Task: estimate the PBE0-1/3 result for Na3Mn2BiO6 (space group C2/m) (5 GPa).
Answer: magnetization M 0.00 Bohr magnetons per atom

Q: What does HSE06 give for Cu2CdSnS3Se (space group Cm) (Cm ordering, 67% unlike pairs)?
A: The computed band gap is 1.01 eV.

Task: estimate the PBEsol result for fluorite-type SiO2 (space group Fm-3m).
Answer: computed direct band gap 1.893 eV
As measured, SiO2 (P42/mnm) has an optical gap of 8.75 eV (single crystal, 290 K, optical absorption threshold).

Q: What does r2SCAN+D3(BJ) give for C6H6BIO2 (space group P-1) (1.5 GPa)?
A: The average volume per atom is 10.6 Å³/atom.
When C6H6BIO2 (P-1) at ambient pressure is measured, the volume is 12.37 Å³/atom (193 K, diffraction).

Q: What does r²SCAN give for zinc-blende AlN (6 GPa)?
A: The electron effective mass is 0.37 m_e.

Task: estimate the PBEsol result for TaCo6Cu (space group P4/mmm) (under uniaxial strain of +2% in the [001] direction).
Answer: average volume per atom 11.4 Å³/atom

Task: estimate the r2SCAN+D3(BJ) result for C6H4N2O4 (space group P21/c) (at 4.5 GPa) (remark: doubtful).
Answer: hole effective mass (harmonic mean over directions) 2.324 m_e

Task: estimate the PBEsol result for LiNO3 (space group R-3c) (under uniaxial strain of +1% in the [1-100] direction).
Answer: average volume per atom 9.5 Å³/atom

Task: estimate the r²SCAN result for Fr4MgP2 (space group R-3m).
Answer: enthalpy of formation -0.39 eV per atom

Task: estimate the r²SCAN result for Au2PdSn4 (space group R-3m).
Answer: average volume per atom 23.0 Å³/atom

Task: estimate the r²SCAN result for Ti4CuNi (space group P4/mmm) (2 GPa).
Answer: ΔV/V -1.370 %

Q: What does rev-vdW-DF2 give for C2F6Se (space group P2_1/m)?
A: The average volume per atom is 14.3 Å³/atom.